Computed values

Formula; Space group; Case; Theory; Remark; Magnetization M [μB/atom]; lab value
RbInVO4 (rubidium indium vanadium oxide); Imm2; -; PBE+U; -; 0.00; -
Cr4CN3; Cmmm; -; DFT-LDA; -; 0.61; -
K2NaFeF6 (potassium sodium iron fluoride); Fm-3m; -; DFT (PBEsol); -; 0.50; -
BiMn3F12 (bismuth manganese fluoride); Im-3m; -; r2SCAN meta-GGA; -; 0.75; -
Co2Ag2AlAs (cobalt silver aluminum arsenide); P3m1; +4.5% uniaxial strain along [0001]; optB86b-vdW; doubtful; 0.00; -
NaFeO2 (sodium iron oxide); C2/m; +1% biaxial strain in the (100) plane, other dimensions held; LDA+U; -; 0.00; unstrained NaFeO2 (R-3m): saturation moment per atom = 1.25 μB (in a saturating field, pulsed-field magnetization to 25 T)
VSnS4 (vanadium tin sulfide); -; ultrathin sheet, +1.5% biaxial strain in its plane; DFT (PBE); -; 0.13; -
Mn-Au compound MnAu; Pm-3m; +1% uniaxial strain along [001]; DFT (PBE); -; 0.00; -